Simulation summary

Crystal, Symmetry, Case, measured, Functional, Remark, net spin moment [μB/atom]
tetrataenite (NiFe), -, -, "Fe0.5Ni0.5 (alloy, Fm-3m): saturation moment per atom = 1.69 μB (experimental value quoted from Swartzendruber et al.)", WC, -, 1.62
NiV2O6, C2/m, "sheet, 1 layer", -, rev-vdW-DF2, -, 0.22
brucite-type H2MnO2, -, "ultrathin sheet, 3-layer", -, LDA+U, not the ground state, 1.00
strontium iron arsenide SrFe2As2, I4/mmm, "(100) face, film thickness 7.9 Å", -, r2SCAN, -, 1.11
Heusler MnNi2Sb, Fm-3m, "(110) face, film thickness 8.4 Å", -, r2SCAN, -, 1.13
PdNi intermetallic, Pmmn, "(100) face, film thickness 8.1 Å", -, vdW-DF-cx, -, 0.54
MnVBi2, P-3m1, "(11-20) surface, 4.2 Å film", -, PBE, -, 1.50
CoAl intermetallic, R-3m, "(11-20) face, film thickness 6.7 Å", -, PBEsol, -, 0.38
Rh3Ni2 intermetallic, C2/m, "(100) face, film thickness 3.8 Å", -, PBE, -, 0.67
MnCo3 intermetallic, R-3m, -, "Co0.75Mn0.25 (alloy, Fm-3m): saturation moment per atom = 0.5 μB (magnetisation)", LDA, -, 1.91
rubidium molybdenum sulfide Rb4MoS4, P-43m, -, -, r²SCAN+rVV10, -, 0.22
titanium vanadium oxide TiVO4, P-421m, "(100) face, film thickness 4.6 Å", -, WC, -, 0.16
face-centered cubic Co, -, "(111) face, film thickness 8.1 Å", -, LDA, -, 1.66
titanium chromium nitride TiCrN2, P-6, -, -, RPBE, -, 0.05
manganese aluminum carbide Mn3AlC, Pm-3m, -, saturation moment per atom = 0.756 μB, PBEsol, -, 0.75
β-NiMn, -, "(110) face, film thickness 6.2 Å", -, r2SCAN, -, 2.35
FeCo3 intermetallic, P2/m, "(100) face, film thickness 8.4 Å", -, PBE, -, 1.93
europium aluminum silicide EuAl2Si2, P-3m1, "(11-20) face, film thickness 4.2 Å", -, PBE, -, 1.40
Ni, -, "thin (0001)-oriented layer, ≈10 Å thick, Ni → Cu substitution at the outermost Ni sites", -, r2SCAN, -, 0.37
Rb2NiO2, I4/mmm, -, -, r2SCAN, -, 0.40
Co3Ag intermetallic, I4/mmm, "(100) face, film thickness 3.7 Å", -, PBE, -, 1.29
chromium manganese telluride CrMnTe2, R3m, "(11-20) face, film thickness 4.4 Å", -, PBE, -, 2.25
PdNi5, P2/m, -, -, r2SCAN, -, 0.67
PVO4, I-4, "(100) face, film thickness 10.5 Å", -, WC, -, 0.33